Benchmark for antifluorite K2ReCl6 (Fm-3m)

Density. Measurements give 3.34 g/cm³ (298 K). Calculations give 3.45 g/cm³ with r2SCAN+rVV10, 3.11 g/cm³ with GGA-PBE, 3.394 g/cm³ with GGA-PBEsol, 3.3 g/cm³ with r²SCAN and 3.16 g/cm³ with HSE06.

Formation energy. Experiment gives -1310.4 kJ/mol, or -1.509 eV/atom (formation enthalpy, 298 K). Calculations give -1.634 eV/atom with r2SCAN+rVV10, -1.31 eV/atom with GGA-PBEsol, -1.467 eV/atom with PET-OMat-S (machine-learned potential), -1.329 eV/atom with GGA-PBE, -1.58 eV/atom with r²SCAN and -1.458 eV/atom with HSE06.

Bulk modulus. Experiment gives 16.1 GPa. Calculations give 21 GPa with r2SCAN+rVV10.

Curie-Weiss temperature. Experiment gives -55 K, -88 K (magnetic susceptibility) and -90 K (magnetic susceptibility). Calculations give -106 K with r2SCAN+rVV10.

Lattice constant a. In the lab it is 9.84 Å (K2PtCl6 type). Calculations give 9.748 Å with GGA-PBEsol.

Volume. Experiment gives 26.64 Å³/atom (diffraction). Calculations give 27.84 Å³/atom with HSE06, 29.16 Å³/atom with MACE-MPA-0 (machine-learned potential), 25.73 Å³/atom with GGA-PBEsol, 25.55 Å³/atom with r2SCAN+rVV10, 28.35 Å³/atom with GGA-PBE, 26.71 Å³/atom with r²SCAN and 28.32 Å³/atom with PET-OMat-S (machine-learned potential).